| Formula | Space group | Case | Method | Remark | Highest Γ-point phonon frequency [cm^-1] | experiment |
|---|---|---|---|---|---|---|
| ordered RuGe0.5Si0.5 | P2_1 | - | PET-OMat-S (machine-learned potential) | without LO-TO splitting | 409 | - |
| YAl3N4 | P3m1 | - | DFT (PBE) | without LO-TO splitting | 791 | - |
| CsLiMoO4 (cesium lithium molybdenum oxide) | F-43m | - | r2SCAN meta-GGA | without LO-TO splitting | 962 | highest zone-centre phonon 925 cm⁻¹ (single crystal, stimulated Raman scattering) |
| PdNi3 intermetallic | Cmmm | - | PET-OMat-S (machine-learned potential) | without LO-TO splitting | 288 | - |
| CdI2-type HfSe2 | - | under uniaxial strain of -1.5% in the [11-20] direction | PET-OMat-S+D3(BJ) (machine-learned potential) | without LO-TO splitting | 223 | - |
| Y2ScAlN4 (yttrium scandium aluminum nitride) | P2/m | - | DFT (PBEsol) | without LO-TO splitting | 638 | - |
| NbTiCoSi2 (niobium titanium cobalt silicide) | I-4m2 | - | PET-OMat-S (machine-learned potential) | without LO-TO splitting | 545 | - |
| ordered Si2.5Ge0.5C2 | I-4m2 | - | MACE-MPA-0 (machine-learned potential) | without LO-TO splitting | 806 | - |
| RuCoAl2 intermetallic | P4/mmm | -2.4% (001) biaxial strain | DFT-LDA | without LO-TO splitting | 399 | - |
| Ga2MgGeN4 | I-4 | (001) plane strained biaxially by +1.5%, remaining dimensions unchanged | DFT (PBEsol) | without LO-TO splitting | 667 | - |
| ordered Ta0.5Nb0.5P | P-6m2 | external pressure of 4 GPa | PET-OMAD-S (machine-learned potential) | without LO-TO splitting | 409 | - |
| Ag3SI | R3 | - | PET-MAD-S 1.6 (machine-learned potential) | without LO-TO splitting | 255 | - |
| ordered Sn0.25Ge0.75 | P-3m1 | +4.5% (0001) biaxial strain | GFN1-xTB (tight binding) | without LO-TO splitting | 238 | - |
| B2 RuSi | - | -3% [110] uniaxial strain, lateral dimensions fixed | PET-MAD-S 1.6 (machine-learned potential) | without LO-TO splitting | 305 | - |
| Mo4S3Se4Te | Pm | - | PET-OMAD-S+D3(BJ) (machine-learned potential) | without LO-TO splitting | 428 | - |
| Ni2HgSi (nickel mercury silicide) | P4/mmm | - | PET-OMat-S (machine-learned potential) | without LO-TO splitting | 319 | - |